First-principles data

BaScPt2Zn (I-4m2) was studied in SevenNet-0 (machine-learned potential), where its bulk modulus B equals 66 GPa.
HfSnO4 (Cmmm) (-2.25% biaxial strain parallel to (100)) was studied in HSE06+BSE, where its refractive index n at 589 nm with electron-hole interaction equals 2.059.
Within vdW-DF3-opt2, Mg2Zn3Se3Te2 (R3m) is found to have a harmonic mean of the directional hole effective masses of 0.298 m_e.
Nb5Hf (C2/m) (-1.5% uniaxial deformation along [100], cell otherwise fixed) was studied in SOGGA11, where its calculated energy gap equals 0.00 eV.
Na6OS2 (P-3m1) was studied in r2SCAN+D4, where its lowest Γ-point phonon frequency excluding acoustic modes (imaginary reported as negative) equals -82.83 cm⁻¹, its ε_∞ (isotropic average) equals 3.483, its polarization-averaged long-wavelength refractive index equals 1.866 and its birefringence (n_e − n_o) equals 0.016.
Within PBEsol, copper(I) hexafluoroantimonate (R-3) is found to have an electronic DOS in a window of about ±0.2 eV centered on the Fermi energy of 0.327 states/eV per atom, a spin polarization near the Fermi level of -56.79 % and a maximum atom-resolved spin moment of 0.124 μ_B.
Within MN12-SX, RhAsSe (P2_13) (+0.75% biaxial strain parallel to (111)) is found to have a calculated energy gap of 1.81 eV.
Within PBEsol, hafnium germanate (P2_12_12) (remark: without LO-TO splitting) is found to have an ω_max(Γ) of 761 cm⁻¹.
PtCu2Al (F-43m) was studied in HSE06, where its V/N equals 13.3 Å3/atom.
Within LDA, MgCuF4 (P2_1/c) (remark: doubtful: it includes the strain energy of another functional's geometry) is found to have an E_form of -2.72 eV atom⁻¹.
Fe6ZnGe (P4/mmm) was studied in PBEsol, where its electronic DOS in a window of about ±0.2 eV centered on the Fermi energy equals 0.561 states/eV per atom, its spin polarization near the Fermi level equals -0.96 %, its isotropic shear modulus μ (Hill approximation) equals 71.40 GPa, its VRH-averaged elastic modulus E equals 190.4 GPa, its elastic stiffness coefficient c11 equals 229.5 GPa and its elastic stiffness coefficient c12 equals 172.1 GPa.
CaAu2Ag2 (I4/mmm) was studied in HSE06, where its calculated energy gap equals 0.00 eV.
As measured, SrBrI (Pnma) has an optical gap of 5.7 eV (78 K). SrBrI (C2/m) was studied in DD-RSH-CAM, where its calculated smallest valence-to-conduction band gap at the same k-point equals 6.519 eV.
Within PET-OMAD-S (machine-learned potential), BaMgNa2V2O8 (P-3) (remark: without LO-TO splitting) is found to have an ω_max(Γ) of 894 cm⁻¹.
Within PET-MAD-S 1.6 (machine-learned potential), CaAlF6 (Fm-3m) (+1.5% uniaxial deformation along [111], cell otherwise fixed) (remark: without LO-TO splitting) is found to have an ω_max(Γ) of 590 cm⁻¹.
Ga8As5Sb3 (R3m) was studied in PET-OMAD-S (machine-learned potential), where its Tr(κ_L)/3 at 300 K equals 13.85 W/mK, its κ_ph(300 K) perpendicular to the c axis equals 15.65 W/mK, its c-axis lattice thermal conductivity at 300 K equals 10.25 W/mK and its isotopically pure lattice thermal conductivity κ_pure at 300 K, averaged over x, y and z equals 14.05 W/mK.